Computed values

With GGA-PBE, we obtain for FeMn12La (Fm-3c) a formation energy per atom of 0.12 eV atom⁻¹. With non-SCC DFTB (tight binding), we obtain for SiO2 (Cc) (-3.6% [010] uniaxial strain) an average volume per atom of 13.7 Å3/atom. When unstrained SiO2 (Cc) is measured, the volume is 14.74 Å³/atom (diffraction). Calculations on PbZnNb4C2 (P-6m2) with MACE-MPA-0 (machine-learned potential) yield a min. optical phonon freq. at Γ (imag. as negative) of 47.57 cm⁻¹. Calculations on Al3NPAs (P3m1) (biaxial ε_∥ = +1%, (0001) plane) with MACE-MPA-0 (machine-learned potential) yield an elastic strain energy of 1.679 meV per atom and an average in-plane normal stress (+ tensile, − compressive) of 1.508 GPa.